formula  symmetry  expt.  functional  V/N [Å^3/atom]
BaPtGe3  I4mm  volume = 21.31 Å³/atom (293 K, diffraction)  PBE  22.1
AlSi38BC38N2  Pm  -  r2SCAN  10.2
LiScMg2  Fm-3m  -  r2SCAN  22.0
K2CuTeCl2  P4/nmm  -  rev-vdW-DF2  30.0